[r2SCAN] Ruddlesden-Popper Al2La2O7Sr: vibrational contribution to the free energy at 50 K = 64 meV/atom, vibrational contribution to the free energy at 100 K = 63 meV/atom, vibrational contribution to the free energy at 200 K = 54 meV/atom, vibrational contribution to the free energy at 298 K = 38 meV/atom, vibrational contribution to the free energy at 600 K = -49 meV/atom, vibrational contribution to the free energy at 1000 K = -220 meV/atom
[r2SCAN+U] rhombohedral FeLaO3: pressure derivative of the highest mode frequency = 6.1 cm-1/GPa, γi of the highest-frequency mode = 1.60, minimum phonon Gruneisen parameter with a low-frequency cutoff of 50 cm-1 = 0.32, bulk modulus = 180 GPa [observed: FeLaO3 (Pnma): bulk modulus 172 GPa (high-pressure diffraction)]
[r2SCAN+U] CrO6SeY (P-31c, trigonal): per-axis rms displacement of Y atoms from equilibrium at 0 K = 0.036 angstrom, per-axis rms displacement of Cr atoms from equilibrium at 0 K = 0.036 angstrom, per-axis rms displacement of Se atoms from equilibrium at 0 K = 0.031 angstrom, per-axis rms displacement of O atoms from equilibrium at 0 K = 0.053 angstrom
[r2SCAN and HSE06] CuF4Na2 (P21/c, monoclinic): static k value = 6
[HSE06 with spin–orbit coupling] BaS3 (P21212), holes: thermoelectric power at 600 K and a carrier density of 1e+18 cm⁻³ = 732 μV K⁻¹, thermoelectric power at 600 K and a carrier density of 1e+19 cm⁻³ = 534 μV K⁻¹, thermoelectric power at 600 K and a carrier density of 1e+20 cm⁻³ = 336 μV K⁻¹, thermoelectric power at 600 K and a carrier density of 1e+21 cm⁻³ = 143 μV K⁻¹
[HSE06 with spin–orbit coupling] ordered HfSe0.5S1.5 (P-3m1, trigonal), n-type carriers: peak relaxation-time-normalized power factor at 300 K with S at least 100 μV K⁻¹ in absolute value = 3.8 ×10¹⁰ W/(m K² s)
[r2SCAN] BeSe2Zn (Cm, monoclinic): piezoelectric stress coefficient e33 maximized over crystal orientation = 0.16 C/m², maximum longitudinal piezoelectric coefficient d33* = 1.2 pC/N, max. shear d coefficient = 1.7 pC/N, absolute value of the hydrostatic piezoelectric modulus dh = 0.6 pC/N, largest longitudinal open-circuit electric field per unit uniaxial stress = 15.7 mV m/N, highest electromechanical coupling constant K² (thickness mode) = 0.2 %
[r2SCAN] Na2O13Ti6 (C2/m, monoclinic): ω_max = 1003 1/cm, frequency of the highest longitudinal optical (LO) mode at the Γ point = 1002 1/cm, average phonon wavenumber = 369 1/cm, Debye temperature from the mean phonon frequency = 709 K, maximum phonon gap = 0 1/cm, zero-point energy (ZPE) = 68.7 meV/atom
[r2SCAN with spin–orbit coupling] MgMo2O7 (P21, monoclinic), n-type carriers (remark: The electrons are so heavy that they may hop rather than move in bands, which the calculation assumes): thermoelectric power at 900 K and a carrier density of 1e+18 cm⁻³ = -822 μV K⁻¹, thermoelectric power at 900 K and a carrier density of 1e+19 cm⁻³ = -624 μV K⁻¹, thermoelectric power at 900 K and a carrier density of 1e+20 cm⁻³ = -425 μV K⁻¹, thermoelectric power at 900 K and a carrier density of 1e+21 cm⁻³ = -227 μV K⁻¹
[HSE06] Ag2S3Si (P21/c, monoclinic), inner-shell 2p3/2 electrons of Si atoms: EB referred to the valence-band maximum (VBM) = 100.27 eV
[r2SCAN] Bi2BrO4Tb (P4/mmm, tetragonal), T = 600 K: cutoff frequency for 50% of the phonon heat transport in 100 nm grains = 62 1/cm, cutoff frequency for 90% of the phonon heat transport in 100 nm grains = 328 1/cm
[r2SCAN] BBaO4Sb (Pnma, orthorhombic): position of the strongest infrared absorption band = 1293 1/cm, integrated intensity of the strongest infrared absorption band = 1622 km/mol, total IR intensity = 4950 km/mol, ωLO,max = 1367 1/cm
[r2SCAN+U] Mg4O5V (I4/m, tetragonal), T = 600 K: cutoff frequency for 50% of the phonon heat transport in 100 nm grains = 190 1/cm, cutoff frequency for 90% of the phonon heat transport in 100 nm grains = 354 1/cm
[r2SCAN+U] GaMoO4 (I41md): ω_max = 843 1/cm, average phonon wavenumber = 394 1/cm, Debye temperature from the mean phonon frequency = 755 K, maximum phonon gap = 0 1/cm, zero-point energy (ZPE) = 73.2 meV/atom, gravimetric heat capacity at constant volume (298 K) = 0.478 J/g·K
[r2SCAN+U and HSE06] O10P2SrV2 (Fdd2, orthorhombic): C11 = 143 GPa, C12 = 62.4 GPa, C13 = 102 GPa, C22 = 237 GPa, C23 = 75.4 GPa, C33 = 233 GPa
[r2SCAN with spin–orbit coupling] hexagonal antiperovskite Ba3SbN (P63/mmc) (remark: The undoped crystal's own electrons and holes change the coefficient by 10 μV/K or more up to 10¹⁸ per cm³ at 900 K, and the second set's often at heavier doping and lower temperature too. Those values hang on the gap, and on giving electrons and holes the same relaxation time. r2SCAN usually makes a gap too narrow. HSE06 gives these bands a gap of 1.30 eV): intrinsic Saa(600 K) = -175 μV K⁻¹, intrinsic Saa(900 K) = -141 μV K⁻¹, undoped c-axis Seebeck coefficient at 600 K = 611 μV K⁻¹, undoped c-axis Seebeck coefficient at 900 K = 318 μV K⁻¹